Computed values

Within MACE-MPA-0 (machine-learned potential), ZnY2O4 (Fd-3m) is found to have a Hill-averaged shear modulus G_H of 58.78 GPa, an isotropic Young's modulus in the Voigt–Reuss–Hill (VRH) scheme of 152.8 GPa, a c11 of 196.8 GPa, a c12 of 92.20 GPa, a c44 of 63.55 GPa and an isotropic Poisson ratio (VRH) of 0.300.
In the lab, CaZn2As2 (P-3m1) shows a volume of 21.03 Å³/atom (diffraction). Within DFT-r2SCAN, CaZn2As2 (P-3m1, no. 164) is found to have an atomic volume of 20.9 A^3/atom.
SrRh2As2 (I4/mmm) (+1.2% uniaxial strain along [001]) was studied in DFT-PBEsol, where its lowest q = 0 optical phonon frequency ν_opt (minus sign if imaginary) equals 97.39 1/cm.
SnHfO3 (R3m, no. 160) (biaxially strained by -1.5% in the (0001) plane) was studied in DFT-HSE06, where its calculated E_g equals 3.75 eV.
Within DFT-r2SCAN, W2Mo (Cmmm, no. 65) is found to have a resistivity ρ at 300 K of 6.1 micro-ohm cm.
chalcopyrite-type CuPN2 was studied in DFT-PBEsol, where its lowest q = 0 optical phonon frequency ν_opt (minus sign if imaginary) equals 118.7 1/cm and its phonon thermal conductivity along the c-axis at 300 K equals 18.39 W m⁻¹ K⁻¹.
Within DFT-r2SCAN, Mg3ZnSTe3 (R3m, no. 160) is found to have an atomic volume of 29.5 A^3/atom.
Mn2Ge (P63/mmc, no. 194) (biaxially strained by +0.5% in the (0001) plane) was studied in DFT-r2SCAN, where its net magnetic moment μ equals 2.16 Bohr magnetons per atom.
RaSrBr4 (R-3m, no. 166) was studied in DFT-PBEsol, where its mean electronic dielectric constant ε_∞ equals 3.388, its polarization-averaged long-wavelength refractive index equals 1.841 and its birefringence (n_e − n_o) equals 0.000.
Within DFT-PBEsol, VFe3 (Pm-3m, no. 221) (+0.5% uniaxial deformation along [111]) (remark: doubtful; without LO-TO splitting) is found to have a highest-frequency Γ mode without LO–TO splitting of 331 1/cm.
La2Mn2O3S2 (I4/mmm, no. 139) was studied in DFT-HSE06, where its calculated E_g equals 2.60 eV.
HgGa2Se2 (R-3m, no. 166) was studied in MS2, where its directionally averaged hole effective mass (harmonic mean) equals 0.906 m₀.
SrCu3O4 (Cmmm, no. 65) was studied in DFT-r2SCAN, where its maximum local spin moment equals 0.573 μB.
ZrFeRhGa (F-43m, no. 216) (biaxially strained by +0.75% in the (001) plane) was studied in DFT-r2SCAN, where its atomic volume equals 14.7 A^3/atom.
CaZrZnGa (F-43m, no. 216) was studied in DFT-HSE06 (remark: doubtful: it includes the strain energy of another functional's geometry), where its E_f equals -0.18 eV atom⁻¹.
Within DFT-r2SCAN, Y2TeH4 (R-3m) (on the lattice of La2TeH4) (remark: without LO-TO splitting) is found to have a highest-frequency Γ mode without LO–TO splitting of 922 1/cm.
Within DFT-PBEsol, B3PAsSb (Cm) (+1.6% uniaxial strain along [100], other dimensions held) is found to have an elastic strain energy of 3.517 meV/atom and a uniaxial stress (+ tensile, − compressive) of 4.986 GPa.
Within DFT-r2SCAN, Ra2SrBr6 (P-62m, no. 189) is found to have an effective mass of electrons of 0.45 m₀.
Within DFT-PBEsol, Sn3SiGe3C3 (Cm) (remark: doubtful: the cell and its end members may not have kept one structure) is found to have a formation energy referenced to the Cm phases of Sn3Si4C3 and Sn3Ge4C3 of 57.13 meV/atom.
Within SevenNet-0 (machine-learned potential), MgZr3N (Pm-3m) is found to have a lowest q = 0 optical phonon frequency ν_opt (minus sign if imaginary) of 106.7 1/cm.
NbNiCo4 (F-43m, no. 216) was studied in MACE-MPA-0 (machine-learned potential), where its longitudinal sound speed in the polycrystalline material equals 6.448 km/s, its transverse sound velocity v_t of the polycrystalline aggregate equals 3.257 km/s and its Θ_D (elastic) equals 473.1 K.
ZrSn2S4Se2 (P3m1, no. 156) (-1.5% uniaxial deformation along [11-20]) was studied in r2SCAN+D3(BJ), where its lowest q = 0 optical phonon frequency ν_opt (minus sign if imaginary) equals 20.84 1/cm.
Measurements on KAlSiO4 (kalsilite, P63) find a formation enthalpy of -2131.4 kJ/mol (298.15 K). Within SOGGA11, KAlSiO4 (I-4) is found to have an E_f of -2.54 eV atom⁻¹.
Within DFT-PBEsol, Sc2Co5IrB4 (Cmmm) is found to have a K_0 of 247 GPa.
Within optB86b-vdW, Ga3AlN3P (P3m1, no. 156) is found to have an E_f of -0.49 eV atom⁻¹.
NbSi (Pm-3m, no. 221) was studied in DFT-r2SCAN, where its atomic volume equals 15.6 A^3/atom.
Cs2AgAs (Cmcm) was studied in DFT-PBEsol (remark: doubtful), where its static dielectric constant κ equals 13.0.
Within SCAN+rVV10, InGa3Te3S (P3m1) is found to have a calculated minimum direct band gap of 0.836 eV.
Experiment gives PbS (Fm-3m) a volume of 25.91 Å³/atom (150 K, diffraction). Within vdW-DF-C09, lead sulfide (R3m, no. 160) is found to have an atomic volume of 31.1 A^3/atom.
Within DFT (LDA), KAuCl2 (R-3m, no. 166) is found to have an E_f of -1.12 eV atom⁻¹.
Within r2SCAN+SOC, Nb3B4 (Immm) is found to have a DOS within ~0.2 eV of E_F of 0.284 states/eV per atom.
Within DFT-r2SCAN, Li2MgCdAs2 (P-4m2, no. 115) is found to have a directionally averaged hole effective mass (harmonic mean) of 0.234 m₀.